We ran r2SCAN+rVV10 on LiAgTe$_2$ in Pnma and found that its computed Kane energy parameter of the lowest vertical band-to-band transition is 1.35 eV.

We ran an optimally tuned hybrid (PBE-based) on BaPbSi$_2$O$_6$ in Cmcm and found that its optimally tuned α$_{SR}$ is 30.4 % and its spread of the Wannier function used for tuning is 1.22 Å².

When LiMnCrO$_4$ in Imma is calculated with r2SCAN+U, the heat of formation is -2.23 eV per atom.

When Zr$_3$O in P6$_3$22 is calculated with r2SCAN+rVV10, the net magnetic moment μ is 0.00 μ_B/atom.

As measured, InPS4 (I-4) has a band gap of 3.44 eV. We ran evGW0 on InPS4 in I-4 and found that its computed E$_{gap}$ is 3.88 eV.

When Ba$_2$CuRhN$_2$ in Pmmm is calculated with r2SCAN, the computed E$_{gap}$ is 0.00 eV.

We ran a learned potential, quasi-harmonic to first order, on a structure that the potential relaxed and DFT didn't on Li$_3$FeO$_4$ in Cmmm and found that its direction-averaged linear CTE at room temperature (MLIP) is 20.3 10⁻⁶/K, its average Grüneisen parameter at room temperature from a machine-learning potential is 1.67, its α$_V$ K$_T$ (300 K, ML potential) is 6.31 MPa/K, its MLIP-predicted coefficient of thermal expansion α$_a$ at room temperature is 29.0 10⁻⁶/K, its linear thermal expansion coefficient along the b axis at room temperature from a machine-learned potential is 16.6 10⁻⁶/K and its thermal expansion coefficient along the c axis at room temperature from a machine-learned potential is 15.3 10⁻⁶/K.

We ran r2SCAN+rVV10 on Hg2HfCl6 in P312 and found that its net magnetic moment μ is 0.00 μ_B/atom.

We ran HSE06 on ordered Cs$_2$Te$_{0.5}$S$_{2.5}$ in P1 and found that its computed E$_{gap}$ is 2.24 eV.

We ran r2SCAN+rVV10 on ordered Na$_{0.5}$Li$_{0.5}$Cl in P4/mmm and found that its min. optical phonon freq. is 76 1/cm, its lowest IR-active phonon frequency is 76 1/cm and its width of the range with a negative dielectric constant within the 30–330 cm⁻¹ window is 162 1/cm.

We ran linear response in PBEsol on ScRhPdPb in I-4m2 and found that its electron-phonon coupling strength is 0.36.

We ran r2SCAN on La$_2$CH$_2$ in P-3m1 and found that its average volume per atom is 17.7 Å3/atom.

We ran r2SCAN+rVV10, averaged at 300 K on ordered Hg$_{0.5}$Zn$_{0.5}$S in Pmc2$_1$ and found that its mean hole effective mass m$_h$* is 0.67 m_e.

We ran isotropic Eliashberg theory in PBEsol on Li$_2$PdP in F-43m and found that its superconducting critical temperature T$_c$ from the isotropic Eliashberg equations is 4.5 K.

When InNbS$_2$ in P-6m2 is calculated with r2SCAN+rVV10, from the optical spectrum, the intraband plasma energy ħω_p is 2.18 eV.

When stannite Cu$_2$HgGeS$_4$ is calculated with HSE06 with spin-orbit coupling, the HSE06 direct–fundamental gap difference including SOC is 0.00 eV and the decrease in the HSE06 bandgap on including SOC is 0.00 eV.